Within HSE06+D3(BJ), Ti3Se4STe (space group No. 8) is found to have a DOS near E_F (about ±0.4 eV) of 0.186 states/eV per atom.

Within HSE06, a magnesium substitutional on aluminum in PdAl (space group No. 198) (1 out of 16) is found to have a DOS near E_F (about ±0.4 eV) of 0.258 states/eV per atom.

Within rev-vdW-DF2, Lu substituting for Mo in beta-MoGe2 (space group I4/mmm) (1 in 9) is found to have a DOS near E_F (about ±0.4 eV) of 0.299 states/eV per atom.

Pb substituting for Al (site 3 of 3) in HfNi4Al3 (space group P4/mmm) (1 in 12) was studied in r2SCAN, where its DOS near E_F (about ±0.4 eV) equals 0.501 states/eV per atom.

A neutral nickel vacancy defect (site 3 of 3) in WNi7 (space group No. 187) (calculated in a cell of 24 atoms) was studied in r2SCAN+SOC (remark: doubtful: the average over energy may be far from the value at the Fermi level itself, and can even change the other way), where its DOS near E_F (about ±0.4 eV) equals 1.244 states/eV per atom.

Zr2PtPdCu2In2 (space group P-4m2) was studied in BLYP, where its DOS near E_F (about ±0.4 eV) equals 0.424 states/eV per atom.

GeSi6C (space group No. 160) was studied in HISS, where its DOS near E_F (about ±0.4 eV) equals 0.017 states/eV per atom.

Zr substituting for Ti (5-fold site) in Ti2Ge (space group P4/nmm) (1 in 16) was studied in r2SCAN, where its DOS near E_F (about ±0.4 eV) equals 0.842 states/eV per atom.

A neutral H interstitial in GeSi3C3Sn (space group P3m1) (48-atom cell) was studied in r2SCAN (remark: doubtful: the cells may differ in a second way, such as a distortion that only some of them made, so their differences needn't come from the stated change), where its DOS near E_F (about ±0.4 eV) equals 0.107 states/eV per atom.

ScHfZr6 (space group No. 38) was studied in r2SCAN+SOC, where its DOS near E_F (about ±0.4 eV) equals 0.872 states/eV per atom.

A silicon substitutional on platinum in Cu3Au-type TiPt3 (1 out of 24) was studied in PBEsol (remark: doubtful), where its DOS near E_F (about ±0.4 eV) equals 0.930 states/eV per atom.

Within r2SCAN, an yttrium substitutional on iridium in rutile iridium oxide (1 out of 8) is found to have a DOS near E_F (about ±0.4 eV) of 0.512 states/eV per atom.

A neutral oxygen vacancy defect in Sc2Ti2Sn2O (space group No. 139) (calculated in a cell of 35 atoms) was studied in PBEsol, where its DOS near E_F (about ±0.4 eV) equals 0.895 states/eV per atom.

An iron substitutional on iridium (site 2 of 2) in RuIr3 (space group No. 139) (1 out of 24) was studied in PBEsol, where its DOS near E_F (about ±0.4 eV) equals 0.895 states/eV per atom, its spin polarization near the Fermi level equals -0.09 % and its highest spin magnetic moment among all atomic sites equals 2.173 Bohr magnetons.

Within PBEsol, YRuO3 (space group No. 62) is found to have a DOS near E_F (about ±0.4 eV) of 0.576 states/eV per atom, a spin polarization near the Fermi level of -31.01 %, a G_Hill of 67.96 GPa, a polycrystalline Young's modulus (Hill) of 183.9 GPa, a highest spin magnetic moment among all atomic sites of 0.586 Bohr magnetons and a Poisson's ratio (Hill) of 0.353. As measured, it has an ordered moment of 0.33 μB (for Ru, 1.7 K, neutron powder diffraction).

Within AM05, InBiS2 (space group No. 166) is found to have a DOS near E_F (about ±0.4 eV) of 0.157 states/eV per atom.

A neutral Al-on-Ru antisite (14-fold site) in Ru3PtAl4 (space group R-3m) (32-atom cell) was studied in LAK, where its DOS near E_F (about ±0.4 eV) equals 0.215 states/eV per atom.

Within PBEsol, a neutral gold vacancy defect in Y4Rh3Au (space group No. 123) (calculated in a cell of 32 atoms) is found to have a DOS near E_F (about ±0.4 eV) of 0.585 states/eV per atom.

TaTe2Br2 (space group No. 12) was studied in rVV10, where its DOS near E_F (about ±0.4 eV) equals 0.344 states/eV per atom.

A neutral germanium-on-manganese antisite (next to 8 Mn and 4 Si) in ordered Mn3Ge0.5Si0.5 (space group No. 123) (calculated in a cell of 32 atoms) was studied in r2SCAN+rVV10, where its DOS near E_F (about ±0.4 eV) equals 0.632 states/eV per atom, its spin polarization near the Fermi level equals -33.42 %, its total spin moment per cell equals 59.72 Bohr magnetons and its highest spin magnetic moment among all atomic sites equals 3.423 Bohr magnetons.

A neutral phosphorus vacancy defect in Ga4N3P (space group No. 160) (calculated in a cell of 32 atoms) was studied in PBEsol, where its DOS near E_F (about ±0.4 eV) equals 0.146 states/eV per atom.

Within optB88-vdW, an indium substitutional on germanium (site 10 of 12) in ordered Sn0.25Ge0.75 (space group No. 8) (1 out of 36) is found to have a DOS near E_F (about ±0.4 eV) of 0.118 states/eV per atom.

Within LDA (VWN), Pt4Au (space group C2/m) is found to have a DOS near E_F (about ±0.4 eV) of 1.274 states/eV per atom.

Within r2SCAN, a neutral palladium vacancy defect (11-fold site) in Pd8As2P (space group No. 2) (calculated in a cell of 33 atoms) is found to have a DOS near E_F (about ±0.4 eV) of 0.345 states/eV per atom.

Within MS-PBEl, W2V2S5Se3 (space group P3m1) is found to have a DOS near E_F (about ±0.4 eV) of 0.162 states/eV per atom, a spin polarization near the Fermi level of -42.41 % and a highest spin magnetic moment among all atomic sites of 1.003 Bohr magnetons.

ScHfIrCo (space group F-43m) was studied in TASK, where its DOS near E_F (about ±0.4 eV) equals 0.280 states/eV per atom, its spin polarization near the Fermi level equals 64.96 % and its highest spin magnetic moment among all atomic sites equals 1.509 Bohr magnetons.

Within TM, a neutral rhodium vacancy defect in Ru2RhAl3 (space group No. 164) (calculated in a cell of 36 atoms) is found to have a DOS near E_F (about ±0.4 eV) of 0.520 states/eV per atom.

Within r2SCAN, a neutral platinum vacancy defect (next to 8 Pd and 4 Pt) in Pt3Pd4Au (space group No. 12) (calculated in a cell of 32 atoms) is found to have a DOS near E_F (about ±0.4 eV) of 1.417 states/eV per atom.

TiV3Pd8 (space group No. 12) was studied in optPBE-vdW, where its DOS near E_F (about ±0.4 eV) equals 0.848 states/eV per atom.

TaTiSi (space group No. 127) was studied in LDA, where its DOS near E_F (about ±0.4 eV) equals 0.634 states/eV per atom.

Within PBEsol, a titanium substitutional on calcium in Ca2ScRh7P3 (space group No. 119) (1 out of 4) is found to have a DOS near E_F (about ±0.4 eV) of 0.618 states/eV per atom.

Within r2SCAN+rVV10, a neutral palladium vacancy defect in Fe2RhPd (space group No. 123) (calculated in a cell of 32 atoms) is found to have a DOS near E_F (about ±0.4 eV) of 0.650 states/eV per atom, a total spin moment per cell of 0.001 Bohr magnetons and a highest spin magnetic moment among all atomic sites of 3.412 Bohr magnetons.